Computed values

1. orthorhombic TaTiMo2P4 (Pmm2, No. 25): HSE06 (remark: without LO-TO splitting) maximum zone-center phonon frequency (no LO-TO splitting) 432 1/cm
2. Ba3SrAg4Te6 (Cm): PBEsol m_h* (harmonic average over directions) 0.306 m0, G_VRH 18.16 GPa, Hill-averaged Young's modulus 47.12 GPa, Poisson's ratio (Voigt–Reuss–Hill average) 0.297, longitudinal wave velocity of the polycrystalline aggregate 3.127 km/s
3. monoclinic Sr4S3O (C2/m, No. 12): PBEsol B_0 55 GPa
4. monoclinic Ni2AgAu (P2/m, No. 10): SevenNet-0 (machine-learned potential) (remark: without LO-TO splitting) maximum zone-center phonon frequency (no LO-TO splitting) 238 1/cm
5. monoclinic Cd3Al3Sb3SO2 (Cm, No. 8): r2SCAN unit-cell parameter a 7.179 angstrom, lattice parameter b 12.46 angstrom, unit-cell parameter c 6.840 angstrom, mass density 4.897 g cm⁻³, mean nearest-neighbor separation 2.212 angstrom, β angle of the conventional unit cell 110.1 °
6. monoclinic silver metaborate (C2/m, No. 12): r2SCAN+rVV10 electron band mass 0.69 m0
7. tetragonal GaAlN2 (P4/mmm, No. 123), (100) biaxial strain, ε = +2%: rMS-RPBEl E(ε) − E(0) 10.22 meV atom⁻¹, average in-plane stress (σ_xx + σ_yy)/2 (tensile > 0) 11.11 GPa
8. Sc3Ni2Cd (P4/mmm): SevenNet-l3i5 (machine-learned potential) formation energy per atom -0.45 eV per atom
9. orthorhombic Au2GeTe3 (Cmc21, No. 36): rVV10 density of electronic states g(E) within roughly 0.4 eV on either side of the Fermi level 0.456 states/eV per atom
10. tetragonal SbAlO2S (P4mm, No. 99): MACE-MPA-0 (machine-learned potential) formation energy per atom -1.69 eV per atom
11. BaZn2Al (R-3m): r2SCAN density of electronic states g(E) within roughly 0.2 eV on either side of the Fermi level 0.606 states/eV per atom, average v_F 5.299 10⁵ m/s, unscreened plasma energy averaged over polarisation directions 4.803 eV, ħω_p,ab 5.433 eV, intraband plasma energy for polarisation parallel to the c axis 3.190 eV, (ρλ)_avg over directions 13.93 10⁻¹⁶ Ω m²
12. trigonal GaAlSeS (P3m1, No. 156), (0001) biaxial strain, ε = -2%: r2SCAN+D3(BJ) calculated bandgap energy 1.71 eV
13. tetragonal GdSnN (P4/nmm, No. 129): r2SCAN frequency of the lowest Γ-point optical mode (negative values denote imaginary frequencies) 27.33 1/cm
14. hexagonal cobalt monoaluminide (P6/mmm, No. 191): PBEsol volume per atom 13.6 A^3/atom
15. monoclinic Cs4AuLiAs2 (C2/m, No. 12): PBEsol θ_D^el 112.1 K
16. tetragonal MgNbGa2 (P4/mmm, No. 123): PET-OMAD-S (machine-learned potential) B_0 98 GPa
17. trigonal Y3HfAl8 (P3m1, No. 156): PBEsol single-crystal elastic constant C33 163.3 GPa, single-crystal elastic constant C44 71.77 GPa, Poisson's ratio (Voigt–Reuss–Hill average) 0.191, longitudinal wave velocity of the polycrystalline aggregate 6.245 km/s, speed of sound (shear waves, polycrystal) 3.861 km/s, θ_D^el 474.4 K
18. monoclinic MgAgAlTe3 (Cm, No. 8): r2SCAN (remark: without LO-TO splitting) maximum zone-center phonon frequency (no LO-TO splitting) 331 1/cm
19. hexagonal Ir2Si (P-62m, No. 189): PET-OMat-S (machine-learned potential) single-crystal elastic constant C11 229.6 GPa, single-crystal elastic constant C12 352.8 GPa, single-crystal elastic constant C13 175.4 GPa, single-crystal elastic constant C33 326.6 GPa, single-crystal elastic constant C44 105.7 GPa
20. tetragonal KRbH2F4 (I422, No. 97): PBE0 calculated bandgap energy 9.77 eV
21. cubic HfAuCuIn (F-43m, No. 216): PBEsol ρ(300 K) 20.7 μΩ-cm
22. monoclinic NaAuBaTeSe (P2, No. 3): PBEsol speed of sound (shear waves, polycrystal) 1.205 km/s, θ_D^el 127.5 K
23. monoclinic gadolinium orthotantalate (P2/c, No. 13), (001) biaxial strain, ε = -2%: HSE06 total magnetic moment per atom 1.17 Bohr magnetons per atom; vs expt.: unstrained GdTaO4 (C2/c): saturation moment per atom 1.147 μB (powder, saturating magnetisation at 2 K and 9 T)
24. tetragonal NbAgIn2 (P4/mmm, No. 123): PBEsol B_0 121 GPa
25. MgHgSe2 (P-4m2), +2.4% biaxial strain in the (001) plane: r2SCAN calculated bandgap energy 1.01 eV
26. ZnScSe2 (P4/mmm): PET-OMat-S (machine-learned potential) B_0 67 GPa
27. wurtzite zinc(II) sulfide, +2.25% [0001]/[1-100] shear strain: PBEsol+U frequency of the lowest Γ-point optical mode (negative values denote imaginary frequencies) 74.35 1/cm, direction-averaged optical dielectric constant 5.589, mean long-wavelength refractive index 2.364; vs expt.: unstrained ZnS (sphalerite, F-43m): refractive index 2.37 (at 589 nm, mineral); unstrained ZnS (zincblende, F-43m): electronic permittivity 5.14
28. orthorhombic Pd2SO (Fmmm, No. 69): r2SCAN+rVV10 calculated bandgap energy 0.00 eV
29. cubic Pt7Au (Fm-3m, No. 225): AM05 volume per atom 15.1 A^3/atom
30. elpasolite-type NaK2GaF6 (Fm-3m, No. 225): r2SCAN volume per atom 13.9 A^3/atom
31. tetragonal beryllia (P42/mnm, No. 136), (001) biaxial strain, ε = +2.4%: r2SCAN E(ε) − E(0) 10.29 meV atom⁻¹, average in-plane stress (σ_xx + σ_yy)/2 (tensile > 0) 9.860 GPa
32. SrAl2SnSi (I4mm): SCAN+rVV10 volume per atom 23.2 A^3/atom